Within HSE06+D3(BJ), Cl substituting for Br in Sc2S2BrI (space group Pmm2) (1 in 4) is found to have a computed largest eigenvalue gap in the neighborhood of the Fermi level of 2.690 eV and a computed occupied-unoccupied gap of 2.690 eV. $\mathrm{Cd_{Cu}}$ in rhombohedral ScCuO$_2$ (1/7 substitution) was studied in DSH, where its computed occupied-unoccupied gap equals 0.000 eV. trigonal CsCdBiBr$_6$ (space group P312, No. 149) was studied in GGA-PBEsol (remark: without LO-TO splitting), where its top zone-centre optical mode equals 161 cm⁻¹. Experimentally, Zn3V2O8 (Cmce) has a band gap of 2.96 eV (powder, UV-vis absorption edge with integrating sphere). Zn3V2O8 (space group Cmce) was studied in DD-r2SCANH, where its computed largest eigenvalue gap in the neighborhood of the Fermi level equals 5.069 eV and its computed occupied-unoccupied gap equals 5.069 eV. Within GGA-PBEsol, Sr substituting for La (20-fold site) in LaCo4B (space group P6/mmm) (1 in 6) is found to have a DOS within ~0.4 eV of E$_F$ of 1.139 states/eV per atom, a spin polarization near the Fermi level of -54.69 %, a total spin moment m$_s$ of the cell of 20.62 μB and a largest local spin magnetic moment μ$_{spin}$ of 1.669 μB. $\mathrm{O_{i}}$[0] in hexagonal RuI$_3$ (space group P6$_3$/mcm, No. 193) (I-rich limit, 24-atom supercell) was studied in LDA (remark: doubtful: it includes the strain energy of another functional's geometry), where its defect formation energy equals -1.08 eV. Within BEEF-vdW, tetragonal BaFeP (space group P4/nmm, No. 129) is found to have a DOS within ~0.2 eV of E$_F$ of 0.783 states/eV per atom. Within HSE12, Ga3AlP4 (space group P-1) is found to have a computed largest eigenvalue gap in the neighborhood of the Fermi level of 1.563 eV and a computed occupied-unoccupied gap of 1.563 eV. NpOSe (space group P4/nmm) was studied in HSE, where its largest local spin magnetic moment μ$_{spin}$ equals 3.098 μB. Within GGA-PBEsol, orthorhombic Ca$_3$FeN$_3$ (space group Cmcm, No. 63) is found to have a DOS within ~0.4 eV of E$_F$ of 0.459 states/eV per atom, a spin polarization near the Fermi level of 0.04 % and a largest local spin magnetic moment μ$_{spin}$ of 1.472 μB. YScO4 (space group Cm) was studied in r²SCAN, where its a equals 6.700 angstrom, its b-axis lattice constant equals 3.562 angstrom, its unit-cell edge length c equals 5.955 angstrom, its density equals 4.650 g/cm³, its mean distance to the closest neighbouring atom equals 1.928 angstrom and its avg. distance from Y to its 7 NNs equals 2.296 angstrom. Within HSE, the orthorhombic Fe$_4$Co (010) surface (space group Fmmm, No. 69) (5.9 Å thick layer) is found to have a magnetic moment of 2.70 μ_B/atom.